DFT results

Mn2PtGe (P4/mmm) was studied in PET-OMat-S (machine-learned potential), where its lowest q = 0 optical phonon frequency ν_opt (minus sign if imaginary) equals 121.4 cm^-1.
ordered Ta0.75Nb0.25 (Fm-3m) was studied in HSE06, where its density of states within about 0.2 eV of the Fermi energy equals 1.148 states/eV per atom and its average Fermi velocity equals 6.580 10⁵ m/s.
CoGaGe (F-43m) was studied in rSCAN, where its E_f equals -0.08 eV/atom.
ordered PdSi0.75Ge0.25 (Pm) was studied in HSE06, where its density of states within about 0.2 eV of the Fermi energy equals 0.238 states/eV per atom.
Within PBEsol, ZrNiAl-type LaPdSn is found to have a mean atomic volume of 23.2 A^3/atom.
Within PBEsol, TiAgSn (P63/mmc) is found to have a density of states within about 0.2 eV of the Fermi energy of 0.818 states/eV per atom, a VRH shear modulus G of 43.46 GPa, an E_VRH of 115.8 GPa, a free-carrier plasma energy averaged over all directions of 2.542 eV, a bare in-plane plasma frequency ωp,ab of 1.747 eV and a free-carrier plasma energy in the c direction of 3.645 eV.
KHF2 (potassium acid fluoride) (R-3m) was studied in r²SCAN+rVV10+SOC, where its E_f equals -2.43 eV/atom. Experimentally, KHF2 (I4/mcm) has a formation enthalpy of -219.98 kcal/mol (298 K).
Within PET-OMat-S (machine-learned potential), ZrTiNbAu (P4mm) is found to have a mean atomic volume of 18.8 A^3/atom.
Ta3Cr (Immm) (at the lattice parameters of V3Cr) was studied in PBEsol (remark: without LO-TO splitting), where its highest optical phonon frequency at Γ equals 366 cm^-1.
Tl2PdCl3Br (Amm2) (-1.6% uniaxial strain along [001]) was studied in PBEsol, where its mean atomic volume equals 30.1 A^3/atom.
Within optB88-vdW, delafossite ScCuO2 (R-3m) (+0.5% biaxial strain in the (11-20) plane) is found to have a calculated direct band gap of 2.409 eV. When unstrained ScCuO2 (3-layer polytype, R-3m) is measured, the optical gap is 3.88 eV (powder, UV-vis absorption spectra).
Within PBEsol, ordered Cd0.5Hg0.5C2N2Se1.5S0.5 (P1) (remark: doubtful) is found to have a hole conductivity effective mass (directional harmonic mean) of 3.295 m₀.